DFT results

According to PBEsol, GaBNP (P3m1) (under 2 GPa pressure) has a calculated E_g^dir of 0.488 eV.
At the HSE06 level, KScC₂O₆ (R-3) shows a calculated E_g^dir of 5.825 eV.
In the lab, SrO (Fm-3m) shows a smallest direct gap of 5.79 eV (at X, at an unstated temperature, by optical measurements, on a single crystal). At the WC level, SrO (P6₃/mmc) (initial structure: P63/mmc) shows a calculated E_g^dir of 2.529 eV.
At the HSE06 level, ordered Ga₀.₇₅Al₀.₂₅P (P-4m2) (at the lattice parameters of Ga₃AlAs₄) shows a calculated E_g^dir of 2.054 eV.
At the DD-r2SCANH level, Cs₂AuBr (Cmcm) shows a calculated E_g^dir of 1.885 eV.
According to BLYP, MgSnP2 (I-42d) has a calculated E_g^dir of 1.288 eV.
According to B3PW91, Zn₂Pb₃Te₅ (I-4m2) (at the lattice parameters of Zn₂Hg₃Te₅) (remark: doubtful) has a calculated E_g^dir of 0.857 eV.
According to rev-vdW-DF2, Rb2TlTaSe4 (I-42m) has a calculated E_g^dir of 2.132 eV.